- UIr2Ge2 (space group I4/mmm), +3% biaxial strain in the (001) plane, other dimensions held: HSEsol (remark: not the ground state) density of states N(E) averaged over approximately EF ± 0.2 eV 0.418 states/eV per atom, spin polarization around the Fermi energy 27.79 %, largest local magnetic moment (spin contribution) 2.199 μB
- V2Se (space group P4/nmm), +0.8% uniaxial strain along [001]: TASK density of states N(E) averaged over approximately EF ± 0.2 eV 0.694 states/eV per atom
- Sr2CuPd3P4 (space group P-4m2), +1.5% biaxial strain in the (001) plane: MS1 (remark: doubtful) density of states N(E) averaged over approximately EF ± 0.2 eV 0.389 states/eV per atom
- Co8Pt (space group I4/mmm), on the lattice of Co8Ni: HSE12s (remark: doubtful: it relaxed to a cell whose proportions differ from the given one's by over 8%) density of states N(E) averaged over approximately EF ± 0.2 eV 0.239 states/eV per atom, spin polarization around the Fermi energy -20.36 %, largest local magnetic moment (spin contribution) 2.354 μB
- FeAu8 (space group I4/mmm): PBEsol+SOC density of states N(E) averaged over approximately EF ± 0.2 eV 0.735 states/eV per atom, largest local magnetic moment (spin contribution) 3.070 μB, magnitude of the largest atomic orbital magnetic moment 0.009 μB
- Sr3Pd (space group P6322): HSE (remark: doubtful: the average over energy may be far from the value at the Fermi level itself, and can even change the other way) density of states N(E) averaged over approximately EF ± 0.2 eV 0.507 states/eV per atom
- C15 TiCr2: TPSS (remark: doubtful: the k-mesh, or the interpolation on it, may be too coarse) density of states N(E) averaged over approximately EF ± 0.2 eV 0.557 states/eV per atom
- SnPdTe3Se (space group P3m1), +1.5% biaxial strain in the (0001) plane: vdW-DF2 density of states N(E) averaged over approximately EF ± 0.2 eV 0.446 states/eV per atom
- Pd (space group Im-3m): r²SCAN density of states N(E) averaged over approximately EF ± 0.2 eV 1.240 states/eV per atom, Fermi-surface average of vF 4.879 10⁵ m/s
- RuIrO4 (space group Cmmm): optB88-vdW density of states N(E) averaged over approximately EF ± 0.2 eV 0.476 states/eV per atom
- MgLa2CoAu (space group P4/mmm): WC density of states N(E) averaged over approximately EF ± 0.2 eV 0.613 states/eV per atom
- Pt7In (space group Fm-3m): LAK (remark: doubtful) density of states N(E) averaged over approximately EF ± 0.2 eV 1.024 states/eV per atom
- PaRu2In (space group Fm-3m), -0.8% biaxial strain in the (001) plane: GGA-PBEsol (remark: doubtful: the average over energy may be far from the value at the Fermi level itself, and can even change the other way) density of states N(E) averaged over approximately EF ± 0.2 eV 0.780 states/eV per atom, Fermi-surface average of vF 1.722 10⁵ m/s
- Hf4ZrN4 (space group I4/m), -1.5% biaxial strain in the (001) plane: r2SCAN-L (remark: doubtful: the average over energy may be far from the value at the Fermi level itself, and can even change the other way) density of states N(E) averaged over approximately EF ± 0.2 eV 0.440 states/eV per atom
- Y2Ni3 (space group Cmce), on the lattice of Sc2Ni3: GGA-PBEsol density of states N(E) averaged over approximately EF ± 0.2 eV 0.553 states/eV per atom, arithmetic mean of the Voigt and Reuss shear moduli 46.38 GPa, Young's modulus (Voigt–Reuss–Hill average) 128.5 GPa, Poisson's ratio from the Hill-averaged bulk and shear moduli 0.386, longitudinal wave speed cL in a polycrystal 5.571 km/s, transverse elastic wave velocity in the polycrystal 2.405 km/s
- As2S2Te (space group I4/mmm): r2SCAN+rVV10 density of states N(E) averaged over approximately EF ± 0.2 eV 0.303 states/eV per atom
- Pt8Ge (space group I4/mmm): AM05 density of states N(E) averaged over approximately EF ± 0.2 eV 1.050 states/eV per atom
- D03-ordered triiron aluminide, +1.5% uniaxial strain along [110]: LDA density of states N(E) averaged over approximately EF ± 0.2 eV 1.167 states/eV per atom, Fermi-surface average of vF 1.851 10⁵ m/s, spin polarization around the Fermi energy 7.41 %, largest local magnetic moment (spin contribution) 2.187 μB, magnetocrystalline anisotropy energy (MAE, easy axis positive) 0.011 meV/atom, magneto-crystalline anisotropy energy (MAE) per volume (positive values favour an easy axis) 0.157 MJ/m³ [observed: unstrained Fe3Al (Fm-3m): ordered moment 2.18 μB (for Fe), magnetic anisotropy constant -0.008 MJ/m³ (298 K, annealed, fully ordered, 13.9 wt% Al)]
- Ag9Au (space group Pmmm): r²SCAN (remark: doubtful: the k-mesh, or the interpolation on it, may be too coarse) density of states N(E) averaged over approximately EF ± 0.2 eV 0.255 states/eV per atom
- Y3Tl (space group Pm-3m), -1.5% biaxial strain in the (111) plane: OFR2 density of states N(E) averaged over approximately EF ± 0.2 eV 1.452 states/eV per atom, Fermi-surface average of vF 2.260 10⁵ m/s, E_strained − E_unstrained 4.354 meV/atom, average in-plane stress (tensile positive) -1.632 GPa
- HfTiP (space group P-62m): rMS-RPBEl density of states N(E) averaged over approximately EF ± 0.2 eV 0.859 states/eV per atom
- Ca4Se3 (space group R-3m), +1.5% biaxial strain in the (11-20) plane, other dimensions held: LDA density of states N(E) averaged over approximately EF ± 0.2 eV 0.197 states/eV per atom
- ZrCoNiZn (space group F222), +1.5% biaxial strain in the (110) plane: r²SCAN density of states N(E) averaged over approximately EF ± 0.2 eV 0.549 states/eV per atom, Fermi-surface average of vF 3.659 10⁵ m/s, E_strained − E_unstrained 4.638 meV/atom, average in-plane stress (tensile positive) 3.899 GPa
- Fe5CoRh2 (space group I4/mmm), -2.25% biaxial strain in the (001) plane: LDA density of states N(E) averaged over approximately EF ± 0.2 eV 1.012 states/eV per atom, spin polarization around the Fermi energy -37.55 %, largest local magnetic moment (spin contribution) 2.730 μB, E_strained − E_unstrained 9.309 meV/atom, average in-plane stress (tensile positive) -4.848 GPa
- Ta2Ni2Au (space group P4/mbm): HSE density of states N(E) averaged over approximately EF ± 0.2 eV 0.633 states/eV per atom
- Zr2GeSb3 (space group P-4m2): rSCAN density of states N(E) averaged over approximately EF ± 0.2 eV 0.329 states/eV per atom
- Ti6ZnBi2 (space group P-62m), on the lattice of Zr6ZnBi2: SOGGA11 density of states N(E) averaged over approximately EF ± 0.2 eV 1.042 states/eV per atom
- Cr2NiGe (space group P4/mmm): BEEF-vdW density of states N(E) averaged over approximately EF ± 0.2 eV 0.801 states/eV per atom, Fermi-surface average of vF 3.154 10⁵ m/s
- HfRhGa (space group P-62m): AM05 (remark: doubtful) density of states N(E) averaged over approximately EF ± 0.2 eV 0.601 states/eV per atom
- Ag2CuAl4 (space group R-3m), on the lattice of Ni2CuAl4: HLE17 density of states N(E) averaged over approximately EF ± 0.2 eV 0.168 states/eV per atom
- Sc4AlC2Pb (space group P-6m2): LDA density of states N(E) averaged over approximately EF ± 0.2 eV 0.449 states/eV per atom
- Ta2IrAl5 (space group C2/m), +2.4% uniaxial strain along [010]: TASK density of states N(E) averaged over approximately EF ± 0.2 eV 0.439 states/eV per atom